Q: What does AM05 give for Sn5Ge2Si3 (R3m) (at 3 GPa)?
A: The atomic volume is 26.5 Å³/atom.

Task: estimate the r2SCAN+D3(BJ) result for AsBBaIr₂ (I4mm).
Answer: atomic volume 19.1 Å³/atom

Q: What does DFT-r2SCAN give for Si₂Sn (I4₁/amd)?
A: The atomic volume is 24.6 Å³/atom.

Q: What does DFT-PBEsol give for alpha-quartz O₂Si (external pressure of 4 GPa)?
A: The atomic volume is 11.7 Å³/atom.
Experimentally, O2Si (P3121) at ambient pressure has a volume of 12.56 Å³/atom (diffraction).

Task: estimate the rVV10 result for HfPd₂Sr (P4/mmm).
Answer: atomic volume 22.3 Å³/atom

Task: estimate the r2SCAN+rVV10 result for GaNi₂Sb (P6̄m2).
Answer: atomic volume 15.3 Å³/atom

Task: estimate the optPBE-vdW result for PdGeSe4 (P2/m).
Answer: atomic volume 23.9 Å³/atom

Task: estimate the DFT-r2SCAN result for NaLuRuH6 (F-43m).
Answer: atomic volume 9.1 Å³/atom